First-principles data

Compound, Symmetry, Case, Theory, Volume [Å³ per atom], experimental value
PdCo8, I4/mmm, -, PBEsol, 11.0, -
CsSrI3, Cmcm, -, PBEsol, 45.8, -
B2NP, I-42d, -, r2SCAN, 8.6, -
orthorhombic Sb2Se3, Pnma, -, LDA, 25.6, volume = 26.92 Å³/atom (diffraction)
LaYO4, P1, +3% (010) biaxial strain, PET-OMAD-S+D3(BJ) (machine-learned potential), 14.4, -
La2MnCoSi6, Amm2, -0.75% biaxial strain in the (001) plane, r2SCAN+SOC, 16.9, -
TaAl, Cmmm, -, LDA, 16.0, -
Ge3S4Se2, P3m1, -, HSE06+D3(BJ), 19.6, -
Ga2B2N2SbAs, Cm, -, r2SCAN+SOC, 13.9, -
TiV5C3, R3, -, HSE06, 10.8, -
KLiSnS2, C2/m, under 1 GPa, PBEsol, 24.4, -
Lu3ScZn2In2, I4mm, -, PBEsol, 21.4, -
Pd2PtAg, P4/mmm, -, SevenNet-0 (machine-learned potential), 16.1, -
SrLi2GeS2Se2, C2, -, r2SCAN, 22.7, -
Sn2GaO, R3m, -, HISS, 21.4, -
CdAsS2Br, C2/m, -, LDA, 21.8, -
In2SnTeO8, Cmmm, at 6 GPa, PBEsol, 12.0, -
SiGe, Fmmm, -0.5% (001) biaxial strain, PET-OMAD-S (machine-learned potential), 22.4, -
Pb3S2Se, Immm, -, PBEsol, 26.6, -
SrWS4, I41/a, -, r2SCAN, 26.5, -
Nb3Zn2In, P4/mmm, -, r2SCAN+SOC, 17.0, -
In5Ga2P5As2, R3m, -1.5% (0001) biaxial strain, HSE06, 24.4, -
Rb3AsSe4, I-43m, -, r2SCAN, 35.5, -
Ga4P2BiSb, P-4m2, -, MS0, 24.9, -